Calculated properties

diamond cubic Si (Fd-3m, cubic) was studied in DFT (LDA), where its GH equals 65.83 GPa, its E_VRH equals 161.0 GPa, its C11 equals 164.0 GPa, its C12 equals 63.14 GPa and its C44 equals 78.70 GPa. Experimentally, Si (Fd-3m) has a shear modulus of 64 GPa (300 K), a Young's modulus of 169 GPa (single crystal, bulk crystal), a C11 of 166 GPa (single crystal, 300 K), a C12 of 65 GPa (cubic, single crystal) and a C44 of 79.6 GPa (cubic, single crystal, 298 K). Within DFT (LDA), InI (Cmcm, orthorhombic) is found to have a volume per atom of 33 Å^3/atom. As measured, it has a volume of 37.35 Å³/atom (diffraction). BaSnZr2O6 (I-42m, tetragonal) was studied in DFT (r2SCAN), where its volume per atom equals 14 Å^3/atom. La4Ni3O10 (I4/mmm, tetragonal) (+1% [001] uniaxial strain) was studied in SevenNet-l3i5 (machine-learned potential), where its volume per atom equals 12 Å^3/atom. Experiment gives unstrained La4Ni3O10 (Cmce) a volume of 12.16 Å³/atom (diffraction). ordered In0.5Ga0.5P0.5Sb0.5 (R3m, rhombohedral) (-1.5% (0001) biaxial strain) was studied in DFT (PBEsol), where its computed electronic band gap equals 0.0 eV. ordered Na0.5Li0.5S (P3m1, trigonal) (-0.75% (0001) biaxial strain) was studied in DFT (PBEsol), where its CBM effective mass equals 0.47 m0. Within DFT (PBEsol), LiFePO4 (Pnma) (remark: not the ground state) is found to have a volume per atom of 10 Å^3/atom. Measurements on it find a volume of 10.40 Å³/atom (293 K, diffraction). Within DFT (PBEsol), ordered Sc0.25In0.75N (P3m1, trigonal) (-1.6% (0001) biaxial strain) is found to have a volume per atom of 15 Å^3/atom. Within DFT (PBE), ScRuFe2O6 (R3, rhombohedral) is found to have a formation energy from the elements of -1.7 eV per atom. FeCoMn2 (Fm-3m) was studied in DFT (r2SCAN) (remark: doubtful), where its volume per atom equals 12 Å^3/atom. CGeSi14 (P-4m2, tetragonal) was studied in GFN1-xTB (tight binding), where its GH equals 47.91 GPa, its E_VRH equals 122.6 GPa, its C11 equals 161.0 GPa, its C12 equals 48.11 GPa, its C13 equals 69.44 GPa and its C33 equals 137.6 GPa. Within DFT (PBE), GeSi2O6 (C222, orthorhombic) (+0.5% (001) biaxial strain) is found to have a volume per atom of 15 Å^3/atom. ordered HfW0.5Mo1.5N3 (P3m1, trigonal) (-2.25% (0001) biaxial strain) was studied in DFT (r2SCAN), where its cell length a equals 2.847 Å, its length of lattice vector c equals 17.49 Å, its calculated density equals 12.34 g/cm³, its mean nearest-neighbor separation equals 2.180 Å, its minimum first-shell distance around W equals 2.172 Å and its longest W–neighbour distance in the first coordination sphere equals 2.179 Å. Within DFT (r2SCAN), tetragonal ZnF2 (+1.5% [001] uniaxial strain) is found to have a computed electronic band gap of 4.4 eV. In the lab, unstrained ZnF2 (P42/mnm) shows a band gap of 7.0 eV. Within DFT (PBEsol), MgO (P42/mnm) is found to have a volume per atom of 12 Å^3/atom. In the lab, MgO (Fm-3m) shows a volume of 9.34 Å³/atom (296 K, diffraction). Pt3PO4F3 (R3, rhombohedral) was studied in DFT (PBE), where its formation energy from the elements equals -0.8 eV per atom. Within DFT (PBEsol), Nb6CN2 (P-3m1, trigonal) (remark: doubtful: the average over energy may be far from the value at the Fermi level itself, and can even change the other way) is found to have a density of electronic states g(E) within roughly 0.2 eV on either side of the Fermi level of 0.415 states/eV per atom. B4NAs3 (Pmm2, orthorhombic) was studied in B3LYP, where its computed electronic band gap equals 1.7 eV. Within DFT (LDA), CoNi2Si6 (Cmmm) is found to have a formation energy from the elements of -0.6 eV per atom. AlB2N3 (C2/m, monoclinic) was studied in DFT (LDA), where its volume per atom equals 10 Å^3/atom. Within DFT (PBEsol), Cs2NiF6 (Fm-3m, cubic) is found to have a formation energy from the elements of -2.2 eV per atom. Within DFT (LDA), Sr2HfZrO6 (P21/c) (+2.4% biaxial strain in the (001) plane, other dimensions held) (remark: doubtful) is found to have an orientationally averaged effective hole mass (harmonic average) of 3.721 m0. LaCd4 (I4/mmm) was studied in DFT (LDA), where its lowest q = 0 optical phonon frequency ν_opt (minus sign if imaginary) equals 48.44 cm^-1. CLYC (Cs2LiYCl6) (+2% [110] uniaxial strain) was studied in GLLB-SC, where its computed direct gap Eg,dir equals 8.436 eV. Experimentally, unstrained Cs2LiYCl6 (Fm-3m) has a band gap of 7.5 eV (estimate from optical spectroscopy). Within PBE+U, Mg6Eu2YNi9 (P6/mmm) is found to have a formation energy from the elements of -0.2 eV per atom. Within DFT (r2SCAN), RbKTiCl6 (F-43m) (-0.5% uniaxial strain along [001]) is found to have a computed direct gap Eg,dir of 2.560 eV. Ni7Si4 (P-6m2, hexagonal) (+1% biaxial (0001) strain at constant perpendicular cell length) was studied in DFT (PBEsol), where its mean nearest-neighbor separation equals 2.301 Å, its minimum first-shell distance around Si equals 2.228 Å and its longest Si–neighbour distance in the first coordination sphere equals 2.545 Å. SnGe4C (P21) was studied in DFT (PBEsol), where its formation energy from the elements equals 0.3 eV per atom. MgGeO2 (Pnma) was studied in rev-vdW-DF2, where its computed electronic band gap equals 1.3 eV. Within DFT (PBEsol), NaTa3O8 (Pmmn) is found to have a GH of 25.82 GPa and an E_VRH of 68.77 GPa. WMo3Te8 (Pmm2) was studied in rev-vdW-DF2, where its longest Te–neighbour distance in the first coordination sphere equals 2.736 Å. Within DFT (PBE), Pt3Zn3SnSb (Pmm2, orthorhombic) is found to have a cell length a of 4.879 Å, a b of 6.144 Å, a length of lattice vector c of 4.655 Å, a calculated density of 12.16 g/cm³, a mean nearest-neighbor separation of 2.682 Å and a minimum first-shell distance around Sb of 2.718 Å.